{"formula": "trigonal Ga4In3AlAs8", "sg": "P3m1", "xc": "PET-MAD-S 1.6 (machine-learned potential)", "shear modulus (Hill average) [GPa]": 33.79, "Young's modulus (Hill average) [GPa]": 85.40, "elastic constant C11 [GPa]": 107.7, "elastic constant C12 [GPa]": 41.49, "elastic constant C13 [GPa]": 27.66, "elastic constant C33 [GPa]": 133.7}
{"formula": "cubic Sn5Si3", "sg": "P-43m", "xc": "optB88-vdW", "shear modulus (Hill average) [GPa]": 29.14, "Young's modulus (Hill average) [GPa]": 73.04, "highest zone-centre vibration of the computed cell [cm⁻¹]": 315.2}
{"formula": "tetragonal Rh3Pt5", "sg": "I4/mmm", "xc": "DFT-PBEsol", "shear modulus (Hill average) [GPa]": 110.3, "Young's modulus (Hill average) [GPa]": 293.9, "highest zone-centre vibration of the computed cell [cm⁻¹]": 224.9, "Poisson's ratio (Hill average)": 0.332, "longitudinal speed of sound in a polycrystal [km/s]": 4.877, "transverse speed of sound in a polycrystal [km/s]": 2.446}
{"formula": "zinc-blende InAs", "sg": "F-43m", "measured": "shear modulus 28 GPa, Young's modulus 74 GPa, C11 83.3 GPa (cubic ZnS structure), C12 45.26 GPa, C44 39.5 GPa (293 K), Poisson's ratio 0.3", "xc": "RPBE", "remark": "doubtful: the k-mesh, or the interpolation on it, may be too coarse", "shear modulus (Hill average) [GPa]": 18.91, "Young's modulus (Hill average) [GPa]": 49.62, "elastic constant C11 [GPa]": 61.91, "elastic constant C12 [GPa]": 35.07, "elastic constant C44 [GPa]": 23.79, "Poisson's ratio (Hill average)": 0.312}
{"formula": "rhombohedral NbTaNa2O6", "sg": "R3", "xc": "DFT-PBEsol", "shear modulus (Hill average) [GPa]": 68.57, "Young's modulus (Hill average) [GPa]": 174.6, "highest zone-centre vibration of the computed cell [cm⁻¹]": 922.4, "Poisson's ratio (Hill average)": 0.273, "longitudinal speed of sound in a polycrystal [km/s]": 6.148, "transverse speed of sound in a polycrystal [km/s]": 3.436}
{"formula": "rhombohedral PbSi2N4", "sg": "R3m", "xc": "PET-MAD-S 1.6 (machine-learned potential)", "shear modulus (Hill average) [GPa]": 106.7, "Young's modulus (Hill average) [GPa]": 262.6, "elastic constant C11 [GPa]": 391.8, "elastic constant C12 [GPa]": 126.8, "elastic constant C13 [GPa]": 57.87, "elastic constant C33 [GPa]": 251.4}
{"formula": "triclinic Fe4Re4Hf2CdMg", "sg": "P1", "xc": "MACE-MPA-0 (machine-learned potential)", "shear modulus (Hill average) [GPa]": 67.25, "Young's modulus (Hill average) [GPa]": 178.1, "highest zone-centre vibration of the computed cell [cm⁻¹]": 277.8, "energy of mixing from MgHfRe2Fe2 and CdHfRe2Fe2 in the Pm structure [meV/atom]": -3.006, "Poisson's ratio (Hill average)": 0.324, "longitudinal speed of sound in a polycrystal [km/s]": 4.462}
{"formula": "rhombohedral HgCd4S5", "sg": "R3m", "xc": "Stillinger-Weber (force field)", "shear modulus (Hill average) [GPa]": 37.59, "Young's modulus (Hill average) [GPa]": 93.94, "elastic constant C11 [GPa]": 115.8, "elastic constant C12 [GPa]": 37.19, "elastic constant C13 [GPa]": 34.14, "elastic constant C33 [GPa]": 120.0}
{"formula": "trigonal Al6N3AsP2", "sg": "P31m", "xc": "PET-OMAD-S (machine-learned potential)", "shear modulus (Hill average) [GPa]": 46.01, "Young's modulus (Hill average) [GPa]": 121.4, "highest zone-centre vibration of the computed cell [cm⁻¹]": 659.8, "energy of mixing from Al2NP and Al2NAs in the P3m1 structure [meV/atom]": -0.431, "Poisson's ratio (Hill average)": 0.319, "Vickers hardness (empirical estimate) [GPa]": 6.948}
{"formula": "monoclinic Zn2Mg3O5", "sg": "C2/m", "xc": "MACE-MPA-0 (machine-learned potential)", "shear modulus (Hill average) [GPa]": 87.18, "Young's modulus (Hill average) [GPa]": 220.8, "Poisson's ratio (Hill average)": 0.267, "longitudinal speed of sound in a polycrystal [km/s]": 7.565, "transverse speed of sound in a polycrystal [km/s]": 4.268, "elastic Debye temperature [K]": 659.6}
{"formula": "monoclinic WTa3Ge4Si4", "sg": "Cm", "xc": "MACE-MPA-0 (machine-learned potential)", "shear modulus (Hill average) [GPa]": 115.1, "Young's modulus (Hill average) [GPa]": 283.4, "highest zone-centre vibration of the computed cell [cm⁻¹]": 323.8, "energy of mixing from WGeSi and TaGeSi in the Cm structure [meV/atom]": 0.521, "Poisson's ratio (Hill average)": 0.231, "longitudinal speed of sound in a polycrystal [km/s]": 5.653}
{"formula": "monoclinic MoW2S5Se", "sg": "Cm", "xc": "MACE-MPA-0+D3(BJ) (machine-learned potential)", "shear modulus (Hill average) [GPa]": 47.38, "Young's modulus (Hill average) [GPa]": 116.0, "Poisson's ratio (Hill average)": 0.224}
{"formula": "orthorhombic Sn6VNb5Y", "sg": "Cmm2", "xc": "PET-OMAD-S (machine-learned potential)", "shear modulus (Hill average) [GPa]": 72.55, "Young's modulus (Hill average) [GPa]": 180.9, "highest zone-centre vibration of the computed cell [cm⁻¹]": 247.2, "energy of mixing from YNb6Sn6 and YV6Sn6 in the P6/mmm structure [meV/atom]": 9.138, "Poisson's ratio (Hill average)": 0.247, "longitudinal speed of sound in a polycrystal [km/s]": 5.111}
{"formula": "triclinic CdZn2SSe2", "sg": "P1", "xc": "MACE-MPA-0 (machine-learned potential)", "shear modulus (Hill average) [GPa]": 21.63, "Young's modulus (Hill average) [GPa]": 57.10, "highest zone-centre vibration of the computed cell [cm⁻¹]": 270.6, "energy of mixing from Cd3SSe2 and Zn3SSe2 in the R3 structure [meV/atom]": 10.06, "Poisson's ratio (Hill average)": 0.320, "longitudinal speed of sound in a polycrystal [km/s]": 4.085}
{"formula": "TaNbTiVSe8", "sg": "P-1", "xc": "PET-OMat-S (machine-learned potential)", "shear modulus (Hill average) [GPa]": 45.66, "Young's modulus (Hill average) [GPa]": 107.8, "highest zone-centre vibration of the computed cell [cm⁻¹]": 277.2, "energy of mixing from Nb2TiVSe8 and Ta2TiVSe8 in the C2/m structure [meV/atom]": 0.309, "Poisson's ratio (Hill average)": 0.180, "longitudinal speed of sound in a polycrystal [km/s]": 4.297}
{"formula": "monoclinic NiPdSi2", "sg": "P21/m", "xc": "MACE-MPA-0 (machine-learned potential)", "shear modulus (Hill average) [GPa]": 66.45, "Young's modulus (Hill average) [GPa]": 174.9}
{"formula": "Y4NiPt3Sb4", "sg": "P-43m", "xc": "SevenNet-l3i5 (machine-learned potential)", "shear modulus (Hill average) [GPa]": 36.53, "Young's modulus (Hill average) [GPa]": 97.26, "highest zone-centre vibration of the computed cell [cm⁻¹]": 179.7, "energy of mixing from YNiSb and YPtSb in the F-43m structure [meV/atom]": -2.682, "Poisson's ratio (Hill average)": 0.331, "longitudinal speed of sound in a polycrystal [km/s]": 4.073}
{"formula": "triclinic SnSiGeO6", "sg": "P1", "xc": "MACE-MPA-0 (machine-learned potential)", "shear modulus (Hill average) [GPa]": 21.50, "Young's modulus (Hill average) [GPa]": 52.00, "highest zone-centre vibration of the computed cell [cm⁻¹]": 939.2, "energy of mixing from SnGe2O6 and SnSi2O6 in the C2 structure [meV/atom]": 3.150, "Poisson's ratio (Hill average)": 0.209, "longitudinal speed of sound in a polycrystal [km/s]": 3.916}
{"formula": "trigonal PbCdPd4La2", "sg": "P-3m1", "xc": "PET-MAD-S 1.6 (machine-learned potential)", "shear modulus (Hill average) [GPa]": 25.45, "Young's modulus (Hill average) [GPa]": 69.09, "elastic constant C11 [GPa]": 120.6, "elastic constant C12 [GPa]": 70.56, "elastic constant C13 [GPa]": 60.47, "elastic constant C33 [GPa]": 106.4}
{"formula": "triclinic SnSi2S3O3", "sg": "P1", "xc": "MACE-MPA-0 (machine-learned potential)", "shear modulus (Hill average) [GPa]": 18.67, "Young's modulus (Hill average) [GPa]": 47.13, "highest zone-centre vibration of the computed cell [cm⁻¹]": 872.3, "energy of mixing from SnSi2O6 and SnSi2S6 in the C2 structure [meV/atom]": 65.66, "Poisson's ratio (Hill average)": 0.262, "longitudinal speed of sound in a polycrystal [km/s]": 4.346}
{"formula": "RuCoIrNiSi8", "sg": "P2/m", "xc": "PET-OMat-S (machine-learned potential)", "shear modulus (Hill average) [GPa]": 37.94, "Young's modulus (Hill average) [GPa]": 105.5, "highest zone-centre vibration of the computed cell [cm⁻¹]": 376.2, "Poisson's ratio (Hill average)": 0.390, "longitudinal speed of sound in a polycrystal [km/s]": 5.854, "transverse speed of sound in a polycrystal [km/s]": 2.482}
{"formula": "monoclinic Sn2Hf2S3Se5", "sg": "Cm", "xc": "PET-OMat-S+D3(BJ) (machine-learned potential)", "shear modulus (Hill average) [GPa]": 21.20, "Young's modulus (Hill average) [GPa]": 53.20, "Poisson's ratio (Hill average)": 0.255}
{"formula": "monoclinic Mo2WTa", "sg": "P2/m", "xc": "EAM (force field)", "shear modulus (Hill average) [GPa]": 115.2, "Young's modulus (Hill average) [GPa]": 301.1, "Poisson's ratio (Hill average)": 0.308}
{"formula": "tetragonal Cs2BrI", "sg": "P4/mmm", "xc": "DFT-PBEsol", "shear modulus (Hill average) [GPa]": 8.53, "Young's modulus (Hill average) [GPa]": 21.35, "elastic constant C11 [GPa]": 28.19, "elastic constant C12 [GPa]": 7.14, "elastic constant C13 [GPa]": 7.45}